{"compound": "CdI2-type HfS2", "system": "+2.4% uniaxial strain along [1-100]", "measured": "unstrained HfS2 (P-3m1): highest zone-centre phonon = 338 cm⁻¹ (Raman at room temperature)", "method": "rev-vdW-DF2", "remark": "without LO-TO splitting", "top zone-centre optical mode [cm⁻¹]": 323}
{"compound": "Al4CdP4Te", "space_group": "R3m", "method": "SevenNet-0 (machine-learned potential)", "remark": "without LO-TO splitting", "top zone-centre optical mode [cm⁻¹]": 410}
{"compound": "CaIrSn", "space_group": "P4/nmm", "system": "+3% biaxial strain in the (001) plane", "method": "PBEsol", "remark": "without LO-TO splitting", "top zone-centre optical mode [cm⁻¹]": 208}
{"compound": "ZrGe", "space_group": "Cmcm", "system": "+3% biaxial strain in the (001) plane", "method": "PET-OMAD-S (machine-learned potential)", "remark": "without LO-TO splitting", "top zone-centre optical mode [cm⁻¹]": 241}
{"compound": "Y3AgAl3Si2", "space_group": "P-62m", "method": "HSE06", "remark": "without LO-TO splitting", "top zone-centre optical mode [cm⁻¹]": 301}
{"compound": "BiCaBaF", "space_group": "P4/nmm", "method": "PBEsol", "remark": "without LO-TO splitting", "top zone-centre optical mode [cm⁻¹]": 217}
{"compound": "RhSn2", "space_group": "I4/mcm", "system": "-1% biaxial strain in the (001) plane", "method": "r2SCAN", "remark": "without LO-TO splitting", "top zone-centre optical mode [cm⁻¹]": 226}
{"compound": "Bi2S2Se", "space_group": "R-3m", "system": "+1.6% uniaxial strain along [1-100]", "method": "HSE06+D3(BJ)", "remark": "without LO-TO splitting", "top zone-centre optical mode [cm⁻¹]": 270}
{"compound": "Mg6SiO8", "space_group": "Fm-3m", "method": "PET-OMat-S (machine-learned potential)", "remark": "without LO-TO splitting", "top zone-centre optical mode [cm⁻¹]": 630}
{"compound": "Zn2InNO2", "space_group": "Cmc21", "method": "HSE06", "remark": "without LO-TO splitting", "top zone-centre optical mode [cm⁻¹]": 604}
{"compound": "Sc4SSe3Te2", "space_group": "R3m", "method": "r2SCAN+D3(BJ)", "remark": "without LO-TO splitting", "top zone-centre optical mode [cm⁻¹]": 312}
{"compound": "TiPb2F8", "space_group": "C2/m", "method": "rVV10", "remark": "without LO-TO splitting", "top zone-centre optical mode [cm⁻¹]": 587}